formula	space group	case	method	remark	result	measured
PbCrF6	Fm-3m	-	GGA-PBEsol	-	incompressibility 56 GPa	-
orthorhombic TiMo<sub>5</sub>	Cmmm, #65	-	HSEsol+SOC	-	density of states N(E) averaged over approximately E<sub>F</sub> ± 0.2 eV 0.364 states/eV per atom	-
cubic SrNbF<sub>6</sub>	Fm-3m, #225	uniaxially strained by -3.6% along [110]	r²SCAN	-	density of states N(E) averaged over approximately E<sub>F</sub> ± 0.2 eV 1.795 states/eV per atom; E<sub>strained</sub> − E<sub>unstrained</sub> 1.521 meV/atom; uniaxial tensile stress (negative in compression) -0.567 GPa	-
orthorhombic Zn<sub>2</sub>SnGeN<sub>4</sub>	Pmn2<sub>1</sub>, #31	-	PET-MAD-S 1.6 (machine-learned potential)	-	average volume per atom 12.3 Å3/atom	-
orthorhombic MnAu<sub>5</sub>	Pmmn, #59	↑↓↑↓ spin stacking of (010) planes	r²SCAN	-	average volume per atom 17.2 Å3/atom	-
CaOs<sub>4</sub>Sb<sub>12</sub> skutterudite	-	-	GGA-PBEsol	doubtful: the average over energy may be far from the value at the Fermi level itself, and can even change the other way	density of states N(E) averaged over approximately E<sub>F</sub> ± 0.4 eV 0.690 states/eV per atom	-
tetragonal AlW<sub>7</sub>	P4/mmm, #123	-	PET-OMat-S (machine-learned potential)	-	average volume per atom 16.0 Å3/atom	-
NiAs-type BaO	P63/mmc	-3% biaxial strain in the (10-10) plane, other dimensions held	LDA	-	electron effective mass m* 0.48 m_e	unstrained BaO (phase not stated): electron mass 0.86 m_e (500 to 700 K, polaron, Hall mobility)
orthorhombic NbCoNi	Cmcm, #63	-	HSE06	-	Debye temperature (elastic) 447.7 K	-
monoclinic Ba<sub>2</sub>SrMgS<sub>4</sub>	P2/m, #10	-	PET-MAD-S 1.6+D3(BJ) (machine-learned potential)	-	average volume per atom 27.1 Å3/atom	-
rhombohedral GeSi<sub>8</sub>C	R3m, #160	-	GFN1-xTB (tight binding)	-	average volume per atom 20.0 Å3/atom	-
monoclinic Hg<sub>3</sub>Sn<sub>2</sub>Se<sub>2</sub>Te<sub>3</sub>	C2/m, #12	-	r²SCAN	-	calculated VBM–CBM gap 0.00 eV	-
tetragonal BaPdGa<sub>6</sub>	P4/mmm, #123	-	PET-OMAD-S (machine-learned potential)	-	formation energy per atom -0.47 eV per atom	-
orthorhombic Mn<sub>5</sub>Ni	Amm2, #38	-	MEAM (force field)	-	G<sub>Hill</sub> 43.88 GPa; Hill-averaged Young's modulus 119.3 GPa; ν (Hill average) 0.360; polycrystalline longitudinal sound velocity 5.155 km/s; transverse elastic wave velocity in the polycrystal 2.412 km/s; Debye temperature (elastic) 350.9 K	-
tetragonal Pt<sub>5</sub>InGe	P4/mmm, #123	-	MACE-MPA-0 (machine-learned potential)	-	average volume per atom 16.6 Å3/atom	-
SnVSe3Te	C2/m	constrained to the VPtSe3Te lattice	GGA-PBEsol	-	net spin moment 0.14 Bohr magnetons per atom	-
TiMoMn4	F-43m	-0.8% biaxial strain in the (001) plane	r²SCAN	-	E<sub>strained</sub> − E<sub>unstrained</sub> 1.202 meV/atom; ⟨σ<sub>∥</sub>⟩ (tension positive) -1.754 GPa	-
RbLi2LaCl6	#148	-	HSE06	doubtful: it includes the strain energy of another functional's geometry	formation energy per atom -2.21 eV per atom	-
Ag2CdSiSTe3	Cm	Cm order with 67% unlike pairs	PBEsol+D3	-	calculated VBM–CBM gap 0.27 eV	-
monoclinic Ta<sub>8</sub>NbV<sub>5</sub>	Pm, #6	uniaxially strained by -3% along [100]	r²SCAN	-	a-axis length 6.746 angstrom; unit cell dimension b 4.618 angstrom; c lattice constant 7.932 angstrom; volumetric mass density 13.01 g/cm^3; mean nearest-neighbour (NN) spacing 2.613 angstrom; shortest Nb nearest-neighbour distance 2.610 angstrom	-
monoclinic Ca<sub>2</sub>Sc<sub>3</sub>Se<sub>6</sub>	C2/m, #12	-	HISS	-	calculated VBM–CBM gap 0.00 eV	-
monoclinic Ca<sub>5</sub>Au<sub>2</sub>	C2/c, #15	uniaxially strained by -2.4% along [010]	PET-OMAD-S (machine-learned potential)	-	average volume per atom 30.2 Å3/atom	unstrained Ca5Au2 (C2/c): volume 31.50 Å³/atom (diffraction)
tetragonal Cu<sub>4</sub>CoAl<sub>5</sub>	P4/mmm, #123	constrained to the Ir<sub>4</sub>CoAl<sub>5</sub> lattice	r²SCAN	-	density of states N(E) averaged over approximately E<sub>F</sub> ± 0.2 eV 0.211 states/eV per atom; spin polarisation near the Fermi level 6.80 %; maximum local spin moment 0.935 Bohr magnetons	-
HfNb5AlN7	I4mm	-	GGA-PBEsol	-	density of states N(E) averaged over approximately E<sub>F</sub> ± 0.4 eV 0.347 states/eV per atom	-